First-principles data

[PET-MAD-S 1.6 (machine-learned potential)] InPt2Ti [P4/mmm] (remark: without LO-TO splitting): highest zone-center phonon frequency = 249 cm-1
[DFT-PBEsol] chalcopyrite GaCuS2, -2% strain applied along the [110] axis (remark: without LO-TO splitting): highest zone-center phonon frequency = 362 cm-1; vs expt.: unstrained GaCuS2 (chalcopyrite, I-42d): highest zone-centre phonon 372 cm⁻¹ (Raman spectroscopy)
[PET-MAD-S 1.6+D3(BJ) (machine-learned potential)] CuLaMgP2 [P3m1] (remark: without LO-TO splitting): highest zone-center phonon frequency = 370 cm-1
[DFT-r2SCAN] Cs2Pb2I2Cl3Br [Amm2], +3.6% shear strain between [100] and [001] (remark: without LO-TO splitting): highest zone-center phonon frequency = 217 cm-1